Computed values

[GGA-PBEsol] NaRbH₂O₂ (space group Pm): lattice constant a = 4.214 Å, lattice constant b = 4.015 Å, lattice constant c = 5.913 Å, density = 2.513 g/cm³, mean distance to the nearest neighbour = 1.485 Å, β of the conventional cell = 109.8 °
[rev-vdW-DF2] Ga₂Pt₂ZrSr (space group Imm2), at 0.5 GPa: volume = 20.4 Å³ per atom
[LDA] Mg3Cd2ZnSe6 (space group P1), P1 order with 60% unlike pairs (remark: doubtful: it includes the strain energy of another functional's geometry): energy relative to the Cm order with 40% unlike pairs = -3.983 meV/atom
[GGA-PBEsol] wurtzite cadmium sulfide (space group P6₃mc): mean electron effective mass = 0.12 electron masses [expt.: electron mass 0.2 m_e (300 K)]
[LDA] SnCdO₂ (space group P4mm): calculated band gap = 0.58 eV
[GGA-PBEsol] W₃NbS₈, sheet, +2.4% uniaxial strain along a shortest lattice vector, other dimensions held: work function = 5.83 eV
[GGA-PBEsol] ScInAl2O6 (space group R3), -2% biaxial strain in the (11-20) plane: volume = 9.7 Å³ per atom
[MACE-MPA-0 (machine-learned potential)] Sc₂YN₃ (space group Immm): volume = 12.7 Å³ per atom
[GGA-PBE] RbLiNb2O6 (space group R3): formation energy = -2.57 eV per atom
[r²SCAN] Ge₂BiSb₃Te₈ (space group Pm), +4.5% shear strain between [100] and [010]: energy relative to the unstrained cell = 3.040 meV/atom, shear stress = 0.729 GPa
[HSE06@PBE] NaKH₄N₂ (space group Pm), at 4.5 GPa: calculated smallest direct gap = 3.590 eV
[PBE+D3(BJ)] WMo₃S₅Se₃ (space group P3m1), -0.8% biaxial strain in the (0001) plane: energy relative to the unstrained cell = 2.099 meV/atom, mean in-plane stress, positive in tension = -2.160 GPa
[LDA] thortveitite-type yttrium disilicate (remark: doubtful: it includes the strain energy of another functional's geometry): formation energy = -3.63 eV per atom
[PET-OMAD-S+D3(BJ) (machine-learned potential)] InSbS3 (space group C2/m): volume = 22.6 Å³ per atom
[LAK] cubic perovskite barium zirconate, +1% biaxial strain in the (111) plane: calculated smallest direct gap = 3.930 eV [expt.: unstrained BaZrO3 (cubic perovskite, Pm-3m): smallest direct gap 5.3 eV (Gamma-Gamma)]
[r²SCAN+D3(BJ)] TaW3S7Te (space group Cm): volume = 19.2 Å³ per atom
[GGA-PBEsol] HgCd₂BeS₄ (space group Pmm2): density = 5.365 g/cm³, mean distance to the nearest neighbour = 2.318 Å, lattice constant a = 3.893 Å, lattice constant b = 7.891 Å, lattice constant c = 5.670 Å, mean distance from the S site to its first shell of neighbours = 2.375 Å
[PW91] B1 indium arsenide: volume = 24.0 Å³ per atom [expt.: InAs (F-43m): volume 27.79 Å³/atom (diffraction)]
[LDA] WC (space group R3m), -3.6% biaxial strain in the (0001) plane: volume = 9.6 Å³ per atom [expt.: unstrained WC (P-6m2): volume 10.38 Å³/atom (diffraction)]
[GGA-PBEsol] InCuCo (space group P3m1): calculated band gap = 0.00 eV
[GGA-PBEsol] V₃ZrSi₈ (space group Cm): density = 4.766 g/cm³, mean distance to the nearest neighbour = 2.473 Å, lattice constant a = 6.876 Å, lattice constant b = 7.248 Å, lattice constant c = 6.780 Å, β of the conventional cell = 104.8 °
[r²SCAN] yttrium oxide (space group R3m): density = 4.939 g/cm³, mean distance to the nearest neighbour = 2.209 Å, lattice constant a = 3.691 Å, lattice constant c = 19.30 Å, mean distance from the Y site to its first shell of neighbours = 2.277 Å [expt.: Y2O3 (cubic, Mn2O3 type, Ia-3): density 5.01 g/cm³ (X-ray cell dimensions)]
[MACE-MPA-0 (machine-learned potential)] ZnCaO₂ (space group R3̄m) (remark: without LO-TO splitting): highest zone-center phonon frequency = 466 cm⁻¹
[WC] B2 PtSc: calculated band gap = 0.00 eV [expt.: band gap 0 eV (CsCl type, a metal, no gap)]